DFT results

At the HSE06 level, AgW (P4/nmm) shows a volume of 16.9 Å³ per atom.
At the PET-OMat-S (machine-learned potential) level, Au2BaSiSe4 (I222) shows a volume of 28.6 Å³ per atom.
According to MACE-MPA-0 (machine-learned potential), HgSn2Pb2S5 (Cm) (-0.75% (010) biaxial strain) has a volume of 26.2 Å³ per atom.
At the r²SCAN level, AuTa (P4/nmm) shows a volume of 17.6 Å³ per atom.
According to r²SCAN, AlB2-type ScB2 has a volume of 10.0 Å³ per atom. Experiment gives ScB2 (P6/mmm) a volume of 10.08 Å³/atom (diffraction).
At the MS0 level, HgMgO2 (R-3m) (at 4 GPa) shows a volume of 12.9 Å³ per atom.
According to PBEsol, LaNdIn2O2 (Imma) has a volume of 22.4 Å³ per atom.
At the r²SCAN level, Ni2In-type AlZr2 shows a volume of 20.6 Å³ per atom.
At the PET-OMat-S+D3(BJ) (machine-learned potential) level, ε-InSe (P-6m2) shows a volume of 29.3 Å³ per atom.
According to LDA, TaWGe2Si2 (Amm2) has a volume of 14.4 Å³ per atom.
At the optB88-vdW level, half-Heusler CoTiSb shows a volume of 17.0 Å³ per atom.
At the HSE06+D3(BJ) level, HfSSe (P3m1) (at 1.5 GPa) shows a volume of 21.7 Å³ per atom.